DFT results

Within DFT (r2SCAN), SrLaCuAlO5 in Pbcm is found to have an electron effective mass of 1.20 m_e.

Rb<sub>2</sub>Na<sub>3</sub>IO<sub>6</sub> in C2/m, #12 was studied in DFT (r2SCAN), where its electron effective mass equals 0.51 m_e.

Within r²SCAN+rVV10, TaSe<sub>2</sub> in C2/m, #12 is found to have an electron effective mass of 0.42 m_e.

Within DFT (r2SCAN), Ba<sub>2</sub>MgC<sub>6</sub>O<sub>6</sub>N<sub>6</sub> in R-3, #148 is found to have an electron effective mass of 2.10 m_e.

La<sub>3</sub>FeInS<sub>7</sub> in P6<sub>3</sub>, #173 was studied in DFT (r2SCAN), where its electron effective mass equals 6.80 m_e.

Within r²SCAN+rVV10, Rb<sub>4</sub>Y<sub>3</sub>SbS<sub>8</sub> in R-3m, #166 is found to have an electron effective mass of 0.68 m_e.

LaZnPO in P4/nmm, #129 was studied in DFT (r2SCAN), where its electron effective mass equals 0.28 m_e.

CsLuSe2 in P63/mmc was studied in r²SCAN+rVV10, where its electron effective mass equals 0.45 m_e.

Ge<sub>4</sub>SiSe<sub>6</sub> in Cc, #9 was studied in r²SCAN+rVV10, where its electron effective mass equals 2.00 m_e.

Within DFT (r2SCAN), YCuSe<sub>2</sub> in Pnma, #62 is found to have an electron effective mass of 0.79 m_e.

Within DFT (r2SCAN), cubic Sr<sub>2</sub>MgWO<sub>6</sub> is found to have an electron effective mass of 1.20 m_e.

Within r²SCAN+U, Na<sub>3</sub>Ni<sub>2</sub>GaO<sub>6</sub> in C2/m, #12 is found to have an electron effective mass of 3.30 m_e.

Within DFT (r2SCAN), Na<sub>4</sub>Zr<sub>2</sub>TiO<sub>4</sub>(CO<sub>3</sub>)<sub>4</sub> in C2/c, #15 is found to have an electron effective mass of 3.40 m_e.

SrTcN<sub>3</sub> in C2/c, #15 was studied in DFT (r2SCAN), where its electron effective mass equals 3.30 m_e.

Within DFT (r2SCAN), NaYbAs<sub>2</sub>O<sub>7</sub> in C2, #5 is found to have an electron effective mass of 38.00 m_e.

C<sub>15</sub>H<sub>16</sub>N<sub>2</sub>OS in P2<sub>1</sub>, #4 was studied in r²SCAN+rVV10, where its electron effective mass equals 11.00 m_e.

TlGa<sub>2</sub>Cl<sub>8</sub> in C2/m, #12 was studied in r²SCAN+rVV10, where its electron effective mass equals 8.50 m_e.

Within DFT (r2SCAN), Cd2SnO4 in Pbam is found to have an electron effective mass of 0.19 m_e. Experimentally, Cd2SnO4 (Fd-3m) has an electron mass of 0.22 m_e (film, method of four coefficients).

Rb3SmCl6 in P21/c was studied in r²SCAN+rVV10, where its electron effective mass equals 10.00 m_e.

Within r²SCAN+U, Dy<sub>2</sub>Mo<sub>2</sub>O<sub>7</sub> in I4<sub>1</sub>/a, #88 is found to have an electron effective mass of 1.80 m_e.

Within DFT (r2SCAN), NaCaBe2(BO3)2F in Cc is found to have an electron effective mass of 0.58 m_e.

Within r²SCAN+rVV10, Cs<sub>4</sub>Pm<sub>3</sub>TbSe<sub>8</sub> in R-3m, #166 is found to have an electron effective mass of 0.50 m_e.

Fe<sub>3</sub>B<sub>7</sub>O<sub>13</sub>I in R3c, #161 was studied in r²SCAN+U, where its electron effective mass equals 32.00 m_e.

FrSrAs in P4/nmm, #129 was studied in r²SCAN+rVV10, where its electron effective mass equals 0.21 m_e.